Hg4S3Se (I4/mmm), on the lattice of Cd4S3Se; r²SCAN+SOC; DOS near EF (about ±0.2 eV) 0.423 states/eV per atom
rock-salt tantalum carbide, +3% uniaxial strain along [111], other dimensions held; N12; DOS near EF (about ±0.2 eV) 0.313 states/eV per atom; average Fermi velocity 9.414 10⁵ m/s; E(ε) − E(0) 16.60 meV/atom; longitudinal stress in uniaxial tension (+) or compression (−) 16.99 GPa
EuP2O4I (P4/mmm); PBEsol; DOS near EF (about ±0.2 eV) 0.773 states/eV per atom; degree of spin polarisation around EF 84.33 %; largest atomic spin magnetic moment 6.263 Bohr magnetons
TiZn2Sb (I-4m2); LDA; DOS near EF (about ±0.2 eV) 0.512 states/eV per atom; average Fermi velocity 3.794 10⁵ m/s
Zr2CP (R-3m); PBEsol; DOS near EF (about ±0.2 eV) 0.343 states/eV per atom; average Fermi velocity 6.233 10⁵ m/s; Hill-averaged shear modulus GH 118.9 GPa; Young's modulus E in the Hill approximation 293.1 GPa; elastic constant C11 326.8 GPa; elastic constant C12 96.86 GPa
Nb3C2 (C2/m); HISS+SOC; DOS near EF (about ±0.2 eV) 0.392 states/eV per atom
CaMn2Sb2 (P2_1/m); HSE06; DOS near EF (about ±0.2 eV) 0.164 states/eV per atom; degree of spin polarisation around EF -36.72 %; largest atomic spin magnetic moment 4.679 Bohr magnetons; vs measured: CaMn2Sb2 (P-3m1): ordered moment = 3.4 μB (for Mn, neutron diffraction)
Ir2CdAl (P4/mmm); rev-vdW-DF2; DOS near EF (about ±0.2 eV) 0.436 states/eV per atom; average Fermi velocity 5.943 10⁵ m/s; Hill-averaged shear modulus GH 73.78 GPa; Young's modulus E in the Hill approximation 195.8 GPa; elastic constant C11 287.4 GPa; elastic constant C12 122.3 GPa
Rh3Al (Pm-3m); r²SCAN; DOS near EF (about ±0.2 eV) 0.858 states/eV per atom; average Fermi velocity 3.510 10⁵ m/s; isotropically averaged Drude plasma energy 5.417 eV; (ρλ)_avg over directions 8.031 10⁻¹⁶ Ω m²
RuPt2Al4 (R-3m), -2% uniaxial strain along [0001]; PBEsol; DOS near EF (about ±0.2 eV) 0.279 states/eV per atom; E(ε) − E(0) 4.706 meV/atom; longitudinal stress in uniaxial tension (+) or compression (−) -5.108 GPa
Ca2Ir3Si (R-3m); r²SCAN; DOS near EF (about ±0.2 eV) 0.559 states/eV per atom; isotropically averaged Drude plasma energy 3.890 eV; intraband plasma frequency ωp (E ∥ ab) 3.580 eV; unscreened plasma frequency along c 4.448 eV; (ρλ)_avg over directions 14.96 10⁻¹⁶ Ω m²; ρλ figure of merit for basal-plane transport 16.34 10⁻¹⁶ Ω m²
CaLaPdGa (F-43m); r²SCAN; DOS near EF (about ±0.2 eV) 0.714 states/eV per atom; average Fermi velocity 4.422 10⁵ m/s
L12 TiPd3 (Pm-3m), -2% biaxial strain in the (001) plane; revTPSS; DOS near EF (about ±0.2 eV) 0.475 states/eV per atom; average Fermi velocity 2.294 10⁵ m/s; E(ε) − E(0) 12.53 meV/atom; average in-plane normal stress (+ tensile, − compressive) -6.810 GPa
AlP (I4mm); r²SCAN; DOS near EF (about ±0.2 eV) 0.262 states/eV per atom; average Fermi velocity 6.610 10⁵ m/s
PrRhSi (P4/nmm); PBEsol; DOS near EF (about ±0.2 eV) 2.030 states/eV per atom; degree of spin polarisation around EF 85.57 %; largest atomic spin magnetic moment 1.982 Bohr magnetons
Sc6Sn2C (Fm-3m); mBEEF; DOS near EF (about ±0.2 eV) 1.061 states/eV per atom